Calculations on Pt4Al5In (Cm) with PBEsol yield a volume of 17 Å³ per atom.

Calculations on H3Se2 (P1) (at 3 GPa) with HSE06+D3 yield a longest distance from Se to its first shell of neighbours of 1.493 Å and a change in volume of -24.17 %.

With GW (G₀W₀@PBEsol), we obtain for cubic K2SnCl6 (Fm-3m) a calculated smallest direct gap of 4.924 eV.

In the lab, LaN (Fm-3m) shows a volume of 18.62 Å³/atom (diffraction). Calculations on rock-salt lanthanum nitride with PBEsol yield a volume of 18 Å³ per atom.